First-principles data

MACE-MPA-0 (machine-learned potential) run on NiAgTe (P4/nmm) finished: softest optical mode frequency at q = 0 (negative if unstable) = 41.12 cm^-1
GGA-PBEsol run on Cd2Zn2SSe3 (P3m1) finished: softest optical mode frequency at q = 0 (negative if unstable) = 28.51 cm^-1
GAM run on MgPd3Ag2 (P-3m1) finished: softest optical mode frequency at q = 0 (negative if unstable) = 91.79 cm^-1
HSE run on RbAlBr6 (P1) finished: softest optical mode frequency at q = 0 (negative if unstable) = 13.00 cm^-1
GGA-PBEsol run on Ba2Al2O5 (C2/m) finished: softest optical mode frequency at q = 0 (negative if unstable) = 72.41 cm^-1, one-third of the trace of the high-frequency dielectric tensor = 3.875, κl,avg (300 K) = 3.417 W m-1 K-1, κl,avg (300 K, no isotope scattering) = 3.423 W m-1 K-1, static refractive index n(0) averaged over directions = 1.968
GGA-PBEsol run on ScGaSb2S6 (Pm) finished: softest optical mode frequency at q = 0 (negative if unstable) = 45.62 cm^-1
PET-OMat-S (machine-learned potential) run on YNiP2 (I-4m2) finished: softest optical mode frequency at q = 0 (negative if unstable) = 161.2 cm^-1
PET-MAD-S 1.6 (machine-learned potential) run on MgCdIn4O8 (F-43m) finished: softest optical mode frequency at q = 0 (negative if unstable) = 82.32 cm^-1, κl,avg (300 K) = 12.27 W m-1 K-1, κl,avg (300 K, no isotope scattering) = 12.35 W m-1 K-1
r²SCAN run on IrPtCu (P4/nmm) finished: softest optical mode frequency at q = 0 (negative if unstable) = 75.77 cm^-1
PET-OMAD-S (machine-learned potential) run on SnGe3C2 (P3m1), -0.8% equibiaxial strain in (0001) finished: softest optical mode frequency at q = 0 (negative if unstable) = 76.64 cm^-1
HSE run on monoclinic Y2O3 finished: softest optical mode frequency at q = 0 (negative if unstable) = 92.15 cm^-1
r²SCAN run on TaNb2Mo2Rh (I4mm), at 12 GPa finished: softest optical mode frequency at q = 0 (negative if unstable) = 78.23 cm^-1
rev-vdW-DF2 run on r-BN (R3m), under 1.5 GPa finished: softest optical mode frequency at q = 0 (negative if unstable) = 732.3 cm^-1, κl,avg (300 K) = 279.6 W m-1 K-1, κL (⊥ c, 300 K) = 413.0 W m-1 K-1, κl,avg (300 K, no isotope scattering) = 330.8 W m-1 K-1; vs experiment: BN (P63/mmc) at ambient pressure: thermal conductivity = 390 W/(m K) (polycrystal, in the basal plane, 295 K, steady state); BN (cubic, F-43m) at ambient pressure: thermal conductivity = 6 W/(cm K) (300 K)
GGA-PBEsol run on NbZn2Al (P4/mmm) finished: softest optical mode frequency at q = 0 (negative if unstable) = 157.3 cm^-1, ab-plane electron-phonon resistivity at 300 K = 6.988 μΩ·cm, ρph(300 K) along c = 7.430 μΩ·cm, electron-phonon coupling parameter = 0.135, mean free path le of conduction electrons at 300 K = 24.93 nm
GGA-PBEsol run on GeZr3C3Sn (Amm2), in the unit cell of GeTa3C3Sn finished: softest optical mode frequency at q = 0 (negative if unstable) = -44.83 cm^-1
SevenNet-0 (machine-learned potential) run on Mg2Sc6BO (Fm-3m) finished: softest optical mode frequency at q = 0 (negative if unstable) = 90.36 cm^-1